DFT results

| Formula | Space group | System | Method | Remark | Result | measured |
|---|---|---|---|---|---|---|
| orthorhombic STeV | I212121, orthorhombic | - | MACE-MPA-0 (machine-learned potential) | - | G_Hill 8.25 GPa; Hill-averaged Young's modulus 20.95 GPa; ν (Hill average) 0.270; vL (polycrystal) 2.546 km s⁻¹; aggregate shear-wave velocity VS 1.430 km s⁻¹; Debye temperature (elastic) 154.4 K | - |
| Li2BaSnO4 | I-42m | - | MACE-MPA-0 (machine-learned potential) | - | cell volume per atom 14.5 Å3/atom | - |
| monoclinic Cd2Pb2SSe3 | Cm, monoclinic | under 4.5 GPa pressure | BEEF-vdW | - | calculated Eg^dir 0.928 eV | - |
| tetragonal cesium nickel fluoride (Cs2NiF5) | P4/mmm, tetragonal | - | DFT-PBEsol | - | cell volume per atom 20.4 Å3/atom | - |
| V4Cr | R-3m | - | DFT (LDA) | - | calculated band-gap energy 0.00 eV | - |
| tetragonal C2CoNi4RhZn2 | I4/mmm, tetragonal | - | PET-OMat-S (machine-learned potential) | - | cell volume per atom 11.0 Å3/atom | - |
| rhombohedral Ag3AsO4 (silver(I) arsenate) | R3c, rhombohedral | under uniaxial strain of +1% in the [11-20] direction, other dimensions fixed | CAM-B3LYP | - | calculated Eg^dir 4.641 eV | unstrained Ag3AsO4 (P-43n): band gap = 1.55 eV (powder, diffuse reflectance) |
| trigonal calcium magnesium gold phosphide (Ca3Mg2Au2P4) | P-3m1, trigonal | - | DFT-PBEsol | - | G_Hill 42.00 GPa; Hill-averaged Young's modulus 105.3 GPa; C11 156.7 GPa; C12 66.64 GPa; C13 32.22 GPa; C33 96.34 GPa | - |
| monoclinic Ge6S2Se5Sn | C2/m, monoclinic | - | DFT (r2SCAN) | doubtful: it includes the strain energy of another functional's geometry | formation enthalpy -0.16 eV/atom | - |
| tetragonal Ir-Ni-Cu compound IrNi3Cu4 | I4/mmm, tetragonal | under 15 GPa pressure | DFT (r2SCAN) | - | DOS near EF (about ±0.2 eV) 1.015 states/eV per atom; spin polarization P close to the Fermi level -63.68 %; maximum atom-resolved spin moment 0.566 Bohr magnetons | - |
| rhombohedral scandium bismuth sulfide (Sc2BiS) | R-3m, rhombohedral | - | DFT (r2SCAN) | - | DOS near EF (about ±0.2 eV) 0.497 states/eV per atom; Fermi-surface average of vF 4.493 10⁵ m/s | - |
| rhombohedral lead hafnium sulfide (PbHfS3) | R3c, rhombohedral | (0001) in-plane biaxial strain of -2.4% | GLLB-SC | - | hole effective mass (harmonic mean over directions) 0.705 mₑ | - |
| Fe3Pd2Ni | Imma | - | PET-OMat-S (machine-learned potential) | without LO-TO splitting | highest-frequency Γ mode without LO–TO splitting 250 cm-1 | - |
| rhombohedral CaInSSe | R3m, rhombohedral | - | BEEF-vdW | - | formation enthalpy -1.19 eV/atom | - |
| tetragonal Mn-Zn-Ga compound Mn2ZnGa | I4/mmm, tetragonal | - | PET-OMat-S (machine-learned potential) | - | G_Hill 39.51 GPa; Hill-averaged Young's modulus 103.3 GPa; largest normal-mode wavenumber at the simulation cell's Brillouin-zone center 262.3 cm-1; ν (Hill average) 0.307 | - |
| rhombohedral Cd7Se3Te4 | R3m, rhombohedral | - | hybrid DFT (HSE06) | - | calculated band-gap energy 1.00 eV | - |